Calculated properties

According to r2SCAN+rVV10, Cs$_{2}$HfO$_{2}$F$_{4}$ (#5) has a bulk modulus B$_{0}$ of 27 GPa.
According to r²SCAN, Ti$_{5}$HfN$_{4}$ (#12) has a bulk modulus B$_{0}$ of 216 GPa.
At the r2SCAN+U level, Mo$_{3}$V$_{2}$O$_{14}$ (#1) shows a bulk modulus B$_{0}$ of 48 GPa.
At the r²SCAN level, In$_{8}$Au$_{5}$Cs$_{2}$ (#166) shows a bulk modulus B$_{0}$ of 35 GPa.
At the r²SCAN level, lead hafnate (#148) shows a bulk modulus B$_{0}$ of 36 GPa. As measured, PbHfO3 (orthorhombic perovskite, Pbam) has a bulk modulus of 142 GPa.
According to r2SCAN+rVV10, Be$_{3}$ZnSe$_{4}$ (#215) has a bulk modulus B$_{0}$ of 78 GPa.
At the r²SCAN level, V$_{3}$NbTaGe (#186) shows a bulk modulus B$_{0}$ of 194 GPa.
At the r2SCAN+rVV10 level, MoTi$_{23}$N$_{25}$Br$_{12}$F$_{11}$ (#25) shows a bulk modulus B$_{0}$ of 46 GPa.
According to r²SCAN, sodium zinc orthosilicate (#20) has a bulk modulus B$_{0}$ of 78 GPa.
At the r2SCAN+rVV10 level, HfSn2S4 (C2/m) shows a bulk modulus B$_{0}$ of 23 GPa.
At the r2SCAN+rVV10 level, BiSbTe (#156) shows a bulk modulus B$_{0}$ of 37 GPa.
At the r²SCAN level, Ga$_{3}$ScH (#221) shows a bulk modulus B$_{0}$ of 79 GPa.
According to PBEsol, Na2(CO2)(C2O4) (C2/c) has a bulk modulus B$_{0}$ of 14 GPa.
At the r²SCAN level, pseudobrookite-type TiSc$_{2}$O$_{5}$ shows a bulk modulus B$_{0}$ of 176 GPa.
According to r²SCAN, Cu$_{2}$SCl (#115) has a bulk modulus B$_{0}$ of 63 GPa.
According to r²SCAN, BC2As (I-42d) has a bulk modulus B$_{0}$ of 242 GPa.
At the r²SCAN level, CaB$_{2}$C$_{14}$ (#6) shows a bulk modulus B$_{0}$ of 125 GPa.
According to r²SCAN, B$_{2}$AsP (#122) has a bulk modulus B$_{0}$ of 155 GPa.
At the r2SCAN+rVV10 level, Si$_{2}$TeSe$_{3}$ (#5) shows a bulk modulus B$_{0}$ of 25 GPa.
According to r2SCAN+rVV10, HfAs (#160) has a bulk modulus B$_{0}$ of 137 GPa.
At the r²SCAN level, GaMg (#136) shows a bulk modulus B$_{0}$ of 44 GPa.
According to r2SCAN+rVV10, thallium bismuth selenide (#194) has a bulk modulus B$_{0}$ of 43 GPa. Measurements on TlBiSe2 (R-3m) find a bulk modulus of 35.1 GPa (powder, equation of state under pressure).
At the r²SCAN level, Ti4V3Co (Im-3m) shows a bulk modulus B$_{0}$ of 117 GPa.
At the r²SCAN level, LiAgIn2Te4 (P2221) shows a bulk modulus B$_{0}$ of 33 GPa.
At the r²SCAN level, Be$_{2}$ZnTe$_{3}$ (#44) shows a bulk modulus B$_{0}$ of 56 GPa.
According to r2SCAN+rVV10, Hg4Ga2Te6IBr (P1) has a bulk modulus B$_{0}$ of 25 GPa.
At the r2SCAN+rVV10 level, yttrium oxyiodide (#62) shows a bulk modulus B$_{0}$ of 44 GPa.
At the r²SCAN level, V$_{4}$C$_{2}$P (#63) shows a bulk modulus B$_{0}$ of 252 GPa.
According to r2SCAN+rVV10, Ag$_{3}$K$_{2}$CsP$_{2}$ (#166) has a bulk modulus B$_{0}$ of 31 GPa.
According to r²SCAN, NbTi$_{2}$C$_{3}$ (#164) has a bulk modulus B$_{0}$ of 279 GPa.
According to r2SCAN+rVV10, HfEr$_{2}$S$_{5}$ (#55) has a bulk modulus B$_{0}$ of 90 GPa.
According to r2SCAN+U, TiCuNa$_{2}$O$_{4}$ (#15) has a bulk modulus B$_{0}$ of 116 GPa.